Compound	Space group	System	Functional	Remark	Result	experiment
SrCaS₂	P4/mmm, No. 123	-1.5% biaxial strain in the (001) plane	r2SCAN+D3(BJ)	-	volume 24.5 Å^3/atom	-
In4PNSb2	R3m	-	DFT (LDA)	-	formation energy from the elements 0.08 eV per atom	-
Cd₂Hg₃ZnS₆	Cm, No. 8	-	DFT-HSE06	-	calculated VBM–CBM gap 1.25 eV	-
GaAl₃N₄	C2/m, No. 12	-3% biaxial strain in the (001) plane	DFT-r2SCAN	without LO-TO splitting	highest phonon wavenumber at q = 0 (without LO–TO splitting) 800 cm-1	-
arsenic triselenide	C2/m, No. 12	+1.5% uniaxial strain along [100]	rVV10	-	lowest Γ-point phonon frequency excluding acoustic modes (imaginary reported as negative) 45.21 cm-1	-
TiTaNbAl5	P4/mmm	-	DFT-r2SCAN	-	bulk resistivity at room temperature 16.9 μΩ-cm	-
Ca3FeCu2O6	C2/m	-	DFT-r2SCAN	-	volume 11.8 Å^3/atom	-
Ga7P2Sb5	R3m	-	PET-MAD-S 1.6+D3(BJ) (machine-learned potential)	-	compression modulus 58 GPa	-
MgMoSe₄	C2/c, No. 15	-3% biaxial strain in the (010) plane	rVV10	without LO-TO splitting	highest phonon wavenumber at q = 0 (without LO–TO splitting) 304 cm-1	-
Y₂PtNi	P4/mmm, No. 123	-	HSE12	-	calculated VBM–CBM gap 0.00 eV	-
BaSrMgMoO₆	F-43m, No. 216	-	DFT-PBEsol	-	ε_s 32.6	-
Fe6TlGe	P4/mmm	-	MACE-MPA-0 (machine-learned potential)	-	compression modulus 146 GPa	-
NaAu₂AlF₆	R-3, No. 148	-	MS-B86bl	doubtful	reciprocal of the direction-averaged inverse hole effective mass 5.135 m_e	-
zinc-blende cadmium selenide	-	-2% biaxial strain in the (110) plane	PET-OMat-S (machine-learned potential)	-	volume 29.3 Å^3/atom	unstrained CdSe (P63mc): volume = 28.05 Å³/atom (diffraction)
Ga₃AlP₂Sb₂	P3m1, No. 156	+1% uniaxial strain along [11-20]	DFT-r2SCAN	without LO-TO splitting	highest phonon wavenumber at q = 0 (without LO–TO splitting) 427 cm-1	-
delafossite copper aluminum oxide	R-3m, No. 166	+1.5% biaxial strain in the (10-10) plane, other dimensions held	DFT-r2SCAN	-	average nearest-neighbor distance 1.900 Å; shortest O–neighbor distance in the first coordination shell 1.897 Å; first-shell O bond distance (max.) 1.925 Å	-